Calculated properties

At the DFT-PBEsol level, monoclinic intermetallic FeCo₂Ni₃ (space group No. 12) (at 10 gigapascals) shows an a of 7.788 angstrom, a b lattice parameter of 3.399 angstrom, a c-axis lattice parameter of 4.883 angstrom, a ρ_calc of 9.557 g/cm³, an average nearest-neighbour interatomic distance of 2.398 angstrom and a shortest Ni nearest-neighbour distance of 2.402 angstrom.
According to PET-OMat-S (machine-learned potential), hexagonal FeS (iron(II) sulfide) (space group No. 194) (at 2 gigapascals) has an average volume per atom of 12 Å3/atom. In experiments on FeS (P-62c) at ambient pressure, the volume is 15.08 Å³/atom (294 K, diffraction).
According to DFT-PBEsol, trigonal sodium palladium carbide Na₂PdC₂ (space group No. 164) (biaxially strained by -1% in the (0001) plane) (remark: without LO-TO splitting) has a highest optical phonon frequency at Γ of 1847 cm^-1. As measured, unstrained Na2PdC2 (P-3m1) has a highest zone-centre phonon of 1862 cm⁻¹ (powder, Raman).
At the PET-MAD-S 1.6 (machine-learned potential) level, ZrSi3Ge4 (space group Cm) shows a K_0 of 79 GPa.
According to MACE-MPA-0 (machine-learned potential), scheelite-type potassium pertechnetate (at 6 gigapascals) has a minimum optical phonon frequency ω_min at the Γ point (imaginary modes negative) of 78.59 cm^-1.
At the DFT (r2SCAN) level, monoclinic ordered Mg₀.₇₅Zn₀.₂₅Se (space group No. 8) shows a hole effective mass m_h* harmonically averaged over directions of 0.513 m_e.
According to DFT-PBEsol, cubic intermetallic AgCuCoSn (space group No. 216) has a D(E) averaged from about 0.2 eV below to about 0.2 eV above E_F of 0.682 states/eV per atom, an average Fermi velocity of 4.570 10⁵ m/s, a spin polarization near the Fermi level of -32.28 % and a highest spin magnetic moment among all atomic sites of 0.636 μB.
According to WC, CoRu (space group P63/mmc) (remark: doubtful) has an average Fermi velocity of 3.082 10⁵ m/s.
According to PET-OMAD-S (machine-learned potential), orthorhombic ordered Hf₀.₅Ti₀.₅GeSi (space group No. 22) (biaxially strained by -2.4% in the (001) plane) has an average volume per atom of 15 Å3/atom.
According to DFT (r2SCAN), rhombohedral Mg₂O₆SiZr (space group No. 146) has an average volume per atom of 10 Å3/atom.
At the SevenNet-l3i5 (machine-learned potential) level, tetragonal ordered Ge₀.₅Sn₀.₅O (space group No. 99) (remark: doubtful: it includes the strain energy of another functional's geometry) shows a ΔE_f of -1.1 eV/atom.
According to DFT-PBEsol, V4Zn5 (space group I4/mmm) (+0.8% biaxial strain in the (001) plane) has an a of 8.801 angstrom, a c-axis lattice parameter of 3.129 angstrom, a ρ_calc of 7.271 g/cm³, an average nearest-neighbour interatomic distance of 2.533 angstrom, a shortest V nearest-neighbour distance of 2.504 angstrom and a largest V–ligand distance in the first coordination shell of 3.129 angstrom. Experimentally, unstrained V4Zn5 (I4/mmm) has a = 8.91, c = 3.22 Å.
According to DFT-PBE, cubic intermetallic Nd₄FeGa₁₂ (space group No. 229) has an a of 8.771 angstrom.
At the MACE-MPA-0 (machine-learned potential) level, rhombohedral LiInTe₂ (lithium indium telluride) (space group No. 160) shows a polycrystalline shear modulus in the Voigt-Reuss-Hill approximation of 9.81 GPa, a polycrystalline Young's modulus (Hill) of 25.69 GPa, a C11 of 43.60 GPa, a C12 of 22.10 GPa, a C13 of 11.09 GPa and a C33 of 32.50 GPa.
At the DFT (r2SCAN) level, hexagonal ordered Si₀.₅Ge₀.₅ (space group No. 187) shows a C33 of 197.2 GPa, a C44 of 52.51 GPa, a polycrystalline Poisson's ratio ν (Hill average) of 0.215, a Vickers hardness predicted by an empirical model of 9.176 GPa, a speed of sound (longitudinal, polycrystalline) of 6.545 km s⁻¹ and an aggregate shear-wave velocity V_S of 3.945 km s⁻¹.
At the DFT-PBE level, AuCuAl4 (space group Cccm) (+1.2% uniaxial strain along [100]) shows a D(E) averaged from about 0.4 eV below to about 0.4 eV above E_F of 0.359 states/eV per atom, a total energy per atom referenced to zero strain of 0.907 meV/atom and a uniaxial tensile stress (negative in compression) of 1.156 GPa.
According to PBE+D3(BJ), InBNP (space group P3m1) has a ρ_calc of 4.412 g/cm³, an average nearest-neighbour interatomic distance of 1.986 angstrom, an a of 3.362 angstrom, a c-axis lattice parameter of 6.559 angstrom and a mean distance between the indium site and the 3 closest atoms of 2.029 angstrom.
At the DFT-PBE level, Ga2AlN3 (space group Cc) (-2% biaxial strain in the (001) plane) shows an electron band mass of 0.22 m_e.
At the DFT (LDA) level, trigonal cobalt nickel germanide Co₃Ni₄Ge₄ (space group No. 156) (biaxially strained by -0.5% in the (112̄0) plane) shows a D(E) averaged from about 0.4 eV below to about 0.4 eV above E_F of 0.834 states/eV per atom.
At the HSE06@PBE level, rhombohedral barium bismuth tantalum oxide Ba₂BiTaO₆ (space group No. 148) (biaxially strained by +1.6% in the (101̄0) plane) (remark: doubtful: the cells may differ in a second way, such as a distortion that only some of them made, so their differences needn't come from the stated change) shows a theoretical E_g (direct) of 3.567 eV. Measurements on Ba2BiTaO6 (R-3) find a band gap of 3.2 eV (film, 40 nm, optical absorption).
At the TPSS level, cubic SrO (strontium oxide) (space group No. 225) (constrained to the BaO lattice) shows a hole effective mass m_h* harmonically averaged over directions of 0.907 m_e.
At the DFT-PBEsol level, orthorhombic O₆Si₂Ti (space group No. 21) shows a ΔE_f of -2.9 eV/atom.
According to SevenNet-l3i5 (machine-learned potential), tetragonal hafnium tantalum niobium silicide HfTaNbSi₃ (space group No. 107) has a C11 of 219.8 GPa, a C12 of 207.2 GPa, a C13 of 38.44 GPa, a C33 of 384.6 GPa and a C44 of -11.34 GPa.
According to DFT (r2SCAN), orthorhombic ordered CsTlBr₁.₅Cl₁.₅ (space group No. 42) (uniaxial strain ε = +0.8% along [010]) has an electron band mass of 0.28 m_e.
According to DFT-PBEsol, tetragonal lead tin mercury telluride Pb₂SnHgTe₄ (space group No. 123) (biaxially strained by +4.5% in the (110) plane) has an a of 4.509 angstrom, a c-axis lattice parameter of 13.28 angstrom, a ρ_calc of 7.665 g/cm³, an average nearest-neighbour interatomic distance of 3.098 angstrom, a shortest Hg nearest-neighbour distance of 3.094 angstrom and a largest Hg–ligand distance in the first coordination shell of 3.482 angstrom.
According to GFN1-xTB (tight binding), trigonal ordered Ge₀.₂₅Si₀.₇₅ (space group No. 164) has an average volume per atom of 23 Å3/atom.
According to PBE+D3(BJ), monoclinic AsB₃Ga₃N₅ (space group No. 8) (uniaxial strain ε = +1.6% along [100]) has a theoretical E_g (direct) of 0.556 eV.
According to DFT-PBEsol, half-Heusler HfNiSi (-2.25% equibiaxial strain in (001), other strain components zero) has a total energy per atom referenced to zero strain of 21.60 meV/atom and a mean biaxial stress (tension positive) of -10.15 GPa.
According to MACE-MPA-0+D3(BJ) (machine-learned potential), monoclinic GeHfO₈Si₂ (space group No. 10) has a K_0 of 258 GPa.
At the DFT (LDA) level, TaW3 (space group Pm-3n) (+2% biaxial strain in the (110) plane) shows an average volume per atom of 16 Å3/atom.
At the rev-vdW-DF2 level, Sc3InAl4N8 (space group R-3m) shows an electron band mass of 0.45 m_e.
According to PET-OMat-S (machine-learned potential), monoclinic cobalt chromium germanide CoCrGe₂ (space group No. 4) has a minimum optical phonon frequency ω_min at the Γ point (imaginary modes negative) of 110.2 cm^-1.